First-principles data

According to PBEsol, LaAcNa2Se4 [P2/m] (on the lattice of Na2AcYSe4) (remark: without LO-TO splitting) has an ω_max(Γ) of 183 cm^-1.

As measured, BaTeO3 (P21/m) has a highest zone-centre phonon of 750 cm⁻¹ (infrared absorption). According to PBEsol, barium tellurite [P21/m] (remark: without LO-TO splitting) has an ω_max(Γ) of 722 cm^-1.

According to PET-OMat-S (machine-learned potential), Sn3SiGe4 [Cm] (+3% uniaxial strain along [001]) (remark: without LO-TO splitting) has an ω_max(Γ) of 318 cm^-1.

At the HSE06+D3 level, InSiTe3 [P-31m] (+2.4% biaxial strain in the (0001) plane, other dimensions held) (remark: without LO-TO splitting) shows an ω_max(Γ) of 497 cm^-1.

According to PBEsol, Pt2Hf2Sr [I4/mmm] (remark: without LO-TO splitting) has an ω_max(Γ) of 172 cm^-1.

According to PBEsol, AgSbAs2 [I-42d] (remark: without LO-TO splitting) has an ω_max(Γ) of 206 cm^-1.

According to PBEsol, TiAlC2 [P4/mmm] (remark: without LO-TO splitting) has an ω_max(Γ) of 599 cm^-1.

According to PBEsol, Ga4Pt2ZrHf [Amm2] (at 8 GPa) (remark: without LO-TO splitting) has an ω_max(Γ) of 273 cm^-1.

At the rVV10 level, Ti3S4Se2 [P3m1] (remark: without LO-TO splitting) shows an ω_max(Γ) of 358 cm^-1.

Experiment gives unstrained SnO2 (rutile, P42/mnm) a highest zone-centre phonon of 779.5 cm⁻¹ (powder, 80 K, Raman spectroscopy). At the rigid-ion Morse (force field) level, rutile stannic oxide (+2.4% shear strain between [001] and [110]) (remark: without LO-TO splitting) shows an ω_max(Γ) of 858 cm^-1.

According to r2SCAN+D3(BJ)-ATM, LaSc3O6 [R3] (remark: without LO-TO splitting) has an ω_max(Γ) of 674 cm^-1.

At the r²SCAN level, La2Pd2PBiO2 [P4mm] (remark: without LO-TO splitting) shows an ω_max(Γ) of 383 cm^-1.

At the PBEsol level, InCuSiS4 [I-4] (-0.5% biaxial strain in the (001) plane) (remark: without LO-TO splitting) shows an ω_max(Γ) of 515 cm^-1.

At the LDA level, GaGeSb [R-3m] (remark: without LO-TO splitting) shows an ω_max(Γ) of 257 cm^-1.

At the PET-OMat-S (machine-learned potential) level, Cs2GeCl5Br [I4mm] (+1.6% uniaxial strain along [110], other dimensions held) (remark: without LO-TO splitting) shows an ω_max(Γ) of 280 cm^-1.

According to PBEsol, BaPtZn [P63/mmc] (+2% uniaxial strain along [11-20]) (remark: without LO-TO splitting) has an ω_max(Γ) of 178 cm^-1.

At the r²SCAN level, Na2H2SSe [Pm] (remark: without LO-TO splitting) shows an ω_max(Γ) of 2631 cm^-1.

At the HISS level, γ'-molybdenum monocarbide [P63/mmc] (at 12 GPa) (remark: without LO-TO splitting) shows an ω_max(Γ) of 780 cm^-1.

According to MACE-MPA-0 (machine-learned potential), Co2ZrBa [P4/mmm] (remark: without LO-TO splitting) has an ω_max(Γ) of 168 cm^-1.

According to PBEsol, ZnHg3SeTe3 [Pm] (remark: without LO-TO splitting) has an ω_max(Γ) of 180 cm^-1.

At the r²SCAN level, MnCu4In [F-43m] (+1% uniaxial strain along [110]) (remark: without LO-TO splitting) shows an ω_max(Γ) of 328 cm^-1.

At the r2SCAN+D3(BJ) level, ZrHf2SSe5 [P3m1] (on the lattice of Hf2TiSSe5) (remark: without LO-TO splitting) shows an ω_max(Γ) of 318 cm^-1.

At the PBEsol level, In2Sc6O [Fm-3m] (remark: without LO-TO splitting) shows an ω_max(Γ) of 427 cm^-1.

At the PET-MAD-S 1.6 (machine-learned potential) level, RaAuOF [P4/nmm] (remark: doubtful: it relaxed to a cell whose proportions differ from the given one's by over 8%; without LO-TO splitting) shows an ω_max(Γ) of 288 cm^-1.